At the DD-r2SCANH level, CsBrF2 (Pnnm) (at 8 GPa) shows a calculated smallest direct gap of 6.965 eV.
According to WC, zinc-blende GaAs (No. 216) has a calculated smallest direct gap of 0.403 eV. In experiments on it, the band gap is 1.4 eV (cubic, 298 K).
At the DFT (PBEsol) level, RbYS2 (R-3m) (on the lattice of CsYS2) shows a calculated smallest direct gap of 2.809 eV.
At the HSE06 hybrid DFT level, BeCN2 (I-4m2) (-1% uniaxial strain along [001]) shows a calculated smallest direct gap of 5.579 eV.
According to LMBJ, HfSnO4 (P-421m) has a calculated smallest direct gap of 4.714 eV.
At the WC level, AlSb (No. 136) shows a calculated smallest direct gap of 0.968 eV. Experiment gives AlSb (zincblende, F-43m) a smallest direct gap of 2.22 eV (298 K, electroreflectance).
According to DD-r2SCANH, InAgMg2Se4 (No. 121) has a calculated smallest direct gap of 2.702 eV.
At the HSE06 hybrid DFT level, HgNa4Sb2 (No. 166) shows a calculated smallest direct gap of 1.436 eV.
At the ωB97X level, KTaO3 (Pm-3m) (+1% uniaxial strain along [110]) shows a calculated smallest direct gap of 9.031 eV. Experimentally, unstrained KTaO3 (Pm-3m) has a smallest direct gap of 4.15 eV (295 K, spectroscopic ellipsometry).
At the DD-r2SCANH level, WSc5YO12 (No. 1) (+1% biaxial strain in the (001) plane) shows a calculated smallest direct gap of 5.458 eV.
According to BLYP, HgCaF4 (No. 123) has a calculated smallest direct gap of 2.695 eV.
At the HSE06 hybrid DFT level, Cu3SbS4 (No. 215) (remark: doubtful) shows a calculated smallest direct gap of 0.631 eV. In the lab, Cu3SbS4 (famatinite, I-42m) shows a band gap of 0.74 eV (298 K).
According to HSE06 hybrid DFT, ordered Cd0.75Zn0.25Te (No. 38) (-1.5% uniaxial strain along [100]) has a calculated smallest direct gap of 1.501 eV, a strain energy of 1.092 meV atom⁻¹ and an applied uniaxial stress (σ > 0 for tension) of -0.692 GPa.
At the B1WC level, Zn6S3Se2Te (No. 115) shows a calculated smallest direct gap of 2.032 eV.
According to HSE06 hybrid DFT, GaScLi2S4 (No. 82) has a calculated smallest direct gap of 4.083 eV.
According to TASK, Sb2S2Te (No. 166) (+1.5% biaxial strain in the (0001) plane) has a calculated smallest direct gap of 1.291 eV.
At the HSE06 hybrid DFT level, Cd2Sb2O7 (No. 12) shows a calculated smallest direct gap of 3.345 eV, a harmonic average of the effective mass of holes over crystal directions of 2.074 m_e, a VRH shear modulus G of 26.20 GPa, a modulus of elasticity (Hill average) of 71.52 GPa, a Voigt-Reuss-Hill Poisson ratio ν_VRH of 0.365 and a vL (polycrystal) of 4.707 km/s.
At the DFT (PBEsol) level, AuBa2O2F (No. 166) (on the lattice of Ba2AgO2F) shows a calculated smallest direct gap of 2.425 eV.
According to HSE06 hybrid DFT, ordered AlP0.5As0.5 (No. 160) (on the lattice of Ga2PAs) has a calculated smallest direct gap of 3.005 eV.
At the WC level, chalcopyrite GaAgTe2 (+3% biaxial strain in the (110) plane) shows a calculated smallest direct gap of 0.181 eV. Measurements on unstrained GaAgTe2 (chalcopyrite, I-42d) find a band gap of 1.32 eV (direct).
According to HSE06 hybrid DFT, CdB2GeO6 (No. 148) has a calculated smallest direct gap of 5.815 eV.
According to rev-vdW-DF2, AlMg2AgTe4 (No. 121) (at 1.5 GPa) has a calculated smallest direct gap of 1.769 eV.
At the PBE0 level, ordered Hg0.4Zn0.6S (No. 160) (-1% uniaxial strain along [11-20]) shows a calculated smallest direct gap of 2.213 eV, a strain energy of 0.471 meV atom⁻¹ and an applied uniaxial stress (σ > 0 for tension) of -0.682 GPa.
At the DFT (PBEsol) level, NbY2KO6 (No. 12) shows a calculated smallest direct gap of 3.779 eV.